Q: What does PBE0 give for ZrHfGa2P4F2 [Imm2] (at a pressure of 4 GPa)?
A: The calculated lowest direct band-gap energy E_dir is 1.006 eV.

As measured, Mg0.25Zn0.75O (alloy, wurtzite, P63mc) has a band gap of 3.8 eV (film, 300 K, optical absorption).
Q: What does HSE06@PBE give for Zn3MgO4 [Pmm2]?
A: The calculated energy band gap is 3.0 eV.

Task: estimate the PBEsol result for alumotantite (TaAlO4) (+2% axial strain in the [010] direction) (remark: doubtful).
Answer: hole eff. mass (directional harmonic avg.) 0.916 m_e

Q: What does PBE give for Ge3Si3N8 [C2] (-1% axial strain in the [100] direction)?
A: The cell length a is 9.336 angstrom, the lattice parameter b is 6.723 angstrom, the lattice parameter c is 6.586 angstrom, the volumetric mass density is 4.638 g/cm³, the mean NN distance is 1.770 angstrom and the distance from germanium to the closest atom in its first coordination shell is 1.845 angstrom.

As measured, PdAg2O2 (Immm) at ambient pressure has a volume of 13.56 Å³/atom (diffraction).
Q: What does WC give for PdAg2O2 [Immm] (at a pressure of 4 GPa)?
A: The V/N is 13 Å3/atom.

Q: What does PET-OMat-S (machine-learned potential) give for TaNbSi2C4 [P3m1] (P3m1 order with 30% unlike pairs)?
A: The V/N is 12 Å3/atom.

Task: estimate the PBE+D3 result for Cd3SSeTe [P3m1].
Answer: shear modulus (VRH average) 12.39 GPa, E_Hill 34.23 GPa, c11 68.61 GPa, c12 39.69 GPa, c13 34.95 GPa and c33 76.51 GPa

In the lab, unstrained HfSiO4 (I41/amd) shows a highest zone-centre phonon of 1018 cm⁻¹ (Raman spectroscopy).
Q: What does PBE give for HfSiO4 [I41/amd] (+3.6% uniaxial strain along [100], other dimensions held) (remark: without LO-TO splitting)?
A: The highest optical phonon frequency at Γ is 948 cm-1.

Q: What does LDA give for Ga3P2Sb [P3m1]?
A: The K0 is 73 GPa.

Task: estimate the PBE+U result for V3Pd2O9 [Cc].
Answer: total magnetic moment per atom 0.1 μ_B/atom

Task: estimate the PBEsol result for PdLaSb2 [P4/nmm].
Answer: V/N 25 Å3/atom

Q: What does PBE give for GeWO5 [Pmma]?
A: The volumetric mass density is 7.168 g/cm³, the mean NN distance is 1.898 angstrom, the cell length a is 6.765 angstrom, the lattice parameter b is 3.731 angstrom, the lattice parameter c is 6.177 angstrom and the average nearest-neighbor distance at the 6-coordinate Ge site is 1.912 angstrom.

In experiments on Sr (Fm-3m), the Young's modulus is 15.7 GPa. In experiments on Sr (α (A1), Fm-3m), the shear modulus is 6.03 GPa (298 K).
Task: estimate the PBE result for Sr [Im-3m].
Answer: N(E) within ~0.2 eV of EF 1.256 states/eV per atom, average vF 2.726 10⁵ m/s, shear modulus (VRH average) 6.44 GPa, E_Hill 16.38 GPa, c11 14.29 GPa and c12 10.82 GPa

Task: estimate the PET-OMat-S (machine-learned potential) result for AlIn3NSb3 [Pmm2] (under biaxial strain of -1% in the (001) plane).
Answer: V/N 29 Å3/atom

Q: What does LAK give for Ni3CoSi8 [Cmmm] (+4.5% axial strain in the [010] direction)?
A: The calculated energy band gap is 0.0 eV.

Q: What does PW91 give for Zr2CS MAX phase (under biaxial strain of -1.2% in the (11-20) plane)?
A: The N(E) within ~0.2 eV of EF is 0.204 states/eV per atom.

Q: What does rev-vdW-DF2 give for W2Nb2S7Se [P3m1] ([1-100] axis strained by +3%, remaining dimensions unchanged) (remark: doubtful)?
A: The N(E) within ~0.4 eV of EF is 0.366 states/eV per atom.

Q: What does PBEsol give for GaInTe2 [I4/mcm] (4 GPa, relaxed from I4/mcm)?
A: The calculated energy band gap is 0.0 eV.

Q: What does r2SCAN give for Ga2InSc3N6 [C2]?
A: The cell length a is 5.469 angstrom, the lattice parameter b is 9.401 angstrom, the lattice parameter c is 5.464 angstrom, the volumetric mass density is 5.938 g/cm³ and the mean NN distance is 2.182 angstrom.

Q: What does PBEsol give for Ga2Sc2As3N [I4/mmm]?
A: The V/N is 17 Å3/atom.

Q: What does PET-OMat-S (machine-learned potential) give for BiLiCs2Cl6 [P4/mmm]?
A: The c44 is 5.58 GPa.

Task: estimate the PBE result for CdIn2SnO6 [P-6m2].
Answer: E_f -1.3 eV/atom

Task: estimate the HSE06@PBE result for In6WO12 [R-3] (-0.5% uniaxial strain along [1-100]).
Answer: calculated lowest direct band-gap energy E_dir 3.658 eV

Task: estimate the PBE+D3 result for RbNa3F4 [Cmmm] (Imma-ordered, unlike-pair fraction 42%).
Answer: E_f -2.7 eV/atom